First-principles data

CdZn₂BeSeTe₃ (Pm, monoclinic) (4 GPa) was studied in HSE12, where its volume equals 25.3 Å3/atom.
Within DFT (PBEsol), MgSiP₂ (Cm, monoclinic) is found to have a volume of 20.8 Å3/atom. When MgSiP2 (I-42d) is measured, the volume is 20.65 Å³/atom (diffraction).
Within rVV10, ordered Zr₁.₅Ti₁.₅Te₂ (Amm2, orthorhombic) (remark: doubtful) is found to have a near-Fermi-level density of states (DOS, window half-width ≈ 0.2 eV) of 0.667 states/eV per atom.
Within PET-MAD-S 1.6 (machine-learned potential), Zr3N2 (R-3m) (+1.2% uniaxial strain along [1-100]) is found to have a lowest zone-center optical phonon frequency (negative if imaginary) of 115.3 1/cm.
tetragonal VLaO₄ (3 GPa) was studied in DFT (PBEsol), where its lowest zone-center optical phonon frequency (negative if imaginary) equals 54.20 1/cm, its mean clamped-ion dielectric constant equals 4.310, its isotropically averaged refractive index n(λ → ∞) equals 2.076 and its double refraction (n_e − n_o) equals 0.221.
CsCl-type AlIr was studied in WC, where its near-Fermi-level density of states (DOS, window half-width ≈ 0.2 eV) equals 0.274 states/eV per atom and its average Fermi velocity equals 3.653 10⁵ m/s.
CoNiZn2 (P4/mmm) was studied in HSE06 hybrid DFT, where its total magnetic moment per atom equals 0.39 μB per atom.
CeSnO4 (P4/mmm) was studied in HISS, where its lowest zone-center optical phonon frequency (negative if imaginary) equals -270.5 1/cm.
Within MACE-MPA-0+D3(BJ) (machine-learned potential), ordered In₀.₂₅Ga₀.₇₅P₀.₇₅As₀.₂₅ (Amm2, orthorhombic) is found to have a volume of 22.3 Å3/atom.
Al₆PAs₂Sb₃ (P3m1, trigonal) ((0001) in-plane biaxial strain of +1.5%) was studied in revTPSS, where its calculated bandgap equals 0.46 eV.
ordered Ga₀.₈Al₀.₂P₀.₆As₀.₄ (R3m, rhombohedral) ((10-10) in-plane biaxial strain of -3%) was studied in DFT (PBEsol) (remark: doubtful), where its static dielectric constant ε_0 equals 12.7.
Within PET-MAD-S 1.6 (machine-learned potential), Mo₄CoNb (Cmm2, orthorhombic) ((001) in-plane biaxial strain of +0.8%) is found to have a lowest zone-center optical phonon frequency (negative if imaginary) of 49.62 1/cm.
ordered WSi₀.₇₅Ge₁.₂₅ (Imm2, orthorhombic) (5 GPa) was studied in DFT (PBEsol), where its volume equals 14.0 Å3/atom.
Pt₃Ru (Pmmm, orthorhombic) was studied in PET-OMAD-S (machine-learned potential), where its volume equals 14.6 Å3/atom.
Within MS0, H₄PbNCl₃ (R3, rhombohedral) is found to have a m_h* (harmonic average over directions) of 0.439 mₑ.
Ca3SeC3 (Cmmm) was studied in DFT (PBEsol), where its calculated bandgap equals 0.32 eV.